According to DFT (PBEsol), Ga<sub>4</sub>AlNAs<sub>4</sub> (I-4m2) has a mean atomic volume of 20 A^3/atom.
According to rev-vdW-DF2, CdPbSSe (R3m) (biaxial ε<sub>∥</sub> = -2%, (10-10) plane) has a mean atomic volume of 25 A^3/atom.
At the PET-MAD-S 1.6 (machine-learned potential) level, ZrWMo<sub>4</sub>N<sub>6</sub> (P3m1) (+1.2% [1-100] uniaxial strain) shows a mean atomic volume of 10 A^3/atom.
At the DFT (PBE) level, FeNiB (Amm2) (+0.5% [001] uniaxial strain) shows a mean atomic volume of 9 A^3/atom.
According to DFT (PBEsol), sylvanite AuAgTe<sub>4</sub> (biaxial ε<sub>∥</sub> = -1.5%, (100) plane) has a mean atomic volume of 26 A^3/atom. In experiments on unstrained AuAgTe4 (P2/c), the volume is 27.81 Å³/atom (diffraction).
According to PET-OMAD-S (machine-learned potential), Sr2Zr2P3Cl3 (Amm2) has a mean atomic volume of 24 A^3/atom.
At the DFT (r2SCAN) level, LuNbO<sub>4</sub> (Cmmm) shows a mean atomic volume of 13 A^3/atom.
According to GFN1-xTB (tight binding), SnSiGe<sub>2</sub> (P3m1) (biaxial ε<sub>∥</sub> = +1%, (0001) plane) has a mean atomic volume of 26 A^3/atom.